Crystal	Space group	System	Theory	Result	measured
Cs2Pd3HfTe6	No. 166	-	HSE06	calculated band gap 0.90 eV	-
LuCuZn2Te4	No. 160	-	an optimally tuned hybrid (PBE-based)	tuned short-range exact-exchange mixing parameter 38.7 %; spread of the Wannier function used for tuning 3.21 Å²	-
CdBe3Se4	No. 31	(100) surface plane	r²SCAN	γ_surf 0.38 J/m2	-
Nb3Ag	Cmmm	spin-orbit: if heavy	r²SCAN	logarithmic average phonon frequency ω_log in r2SCAN, including any spin-orbit correction 16.2 meV; clean-limit λ_L (r2SCAN, SOC-corrected where applicable) 42 nm; coherence length ξ of the defect-free superconductor from r2SCAN, with any correction for spin-orbit interaction 499 nm; relative spread of the superconducting gap over the Fermi surface (r2SCAN, with any SOC correction) 65 %; λ × mean-squared phonon energy from r2SCAN (SOC correction included, if any) 171 meV²	-
Ba2C12HF	No. 156	-	r²SCAN	bulk elastic modulus 111 GPa	-
ordered Mg0.25Hg0.25Cd0.5Se	No. 121	-	derived from AMSET without the carriers' screening of phonons (r2SCAN's bands fitted to HSE06's, with spin-orbit coupling), and from the phonons' Boltzmann equation (r2SCAN+rVV10)	p-type zT_max at 600 K with κ_lat extrapolated from 300 K 0.54	-
Li3MgZrNb3W4O24	No. 146	-	r²SCAN	density 5.97 g/cm³; signed distance to the hull of all other phases (positive above) 37 meV per atom; cohesive energy of the solid 6.31 eV atom⁻¹	-
SiO(SO3)	No. 62	-	r2SCAN+rVV10	V/N 14.0 Å^3/atom	-
Ga4Si3P3N13	P-43n	-	r²SCAN	density 4.10 g/cm³; signed distance to the hull of all other phases (positive above) 48 meV per atom; cohesive energy of the solid 5.04 eV atom⁻¹	-
Tl2PdAs4Se6S2	No. 12	-	HSE06	calculated minimum vertical gap between the valence and conduction bands 1.75 eV; calculated E_g (with SOC) 1.58 eV	-
MgAgAs-type ScAuSn	-	-	r²SCAN	E_f -0.85 eV atom⁻¹	-
Ba4AlVO8	No. 7	-	r²SCAN	shear modulus μ 33 GPa; E-modulus 84 GPa	-
Ag3Au3Ta2Te8	No. 160	-	r2SCAN+rVV10	E_f -0.20 eV atom⁻¹	-
CsGaTe2	No. 12	-	r2SCAN+rVV10	density 4.74 g/cm³; signed distance to the hull of all other phases (positive above) 33 meV per atom; cohesive energy of the solid 3.07 eV atom⁻¹	-
ordered W0.5Mo0.5S2	No. 51	-	r2SCAN+D4	net magnetic moment μ 0.00 μB/atom	-
CaBeAsP	No. 11	-	r²SCAN	density 3.48 g/cm³; signed distance to the hull of all other phases (positive above) 60 meV per atom; cohesive energy of the solid 3.84 eV atom⁻¹	-
CAsOF7	Cm	-	rev-vdW-DF2	net magnetic moment μ 0.00 μB/atom	-
ordered Ba0.5Ca0.5CdSnP2	No. 160	-	r²SCAN	V/N 25.2 Å^3/atom	-
AgAuInAlTe4	No. 82	temperature: 300, bands: hse06, carriers: electrons, doping: 19	strained cells' levels (r2SCAN, without spin-orbit coupling)	conduction-band deformation potential 6.1 eV	-
PbGaSbO6	No. 102	-	r²SCAN	E_f -1.50 eV atom⁻¹	-
Li2Ca2Cu3Zn12	No. 166	-	r²SCAN	shear modulus μ 45 GPa; E-modulus 114 GPa	-
WMoN	No. 57	-	r²SCAN	V/N 12.0 Å^3/atom	-
KErO2	R-3m	-	r²SCAN	V/N 15.5 Å^3/atom	volume = 15.78 Å³/atom (diffraction)
K3AgCO3	No. 194	-	r²SCAN	V/N 26.7 Å^3/atom	-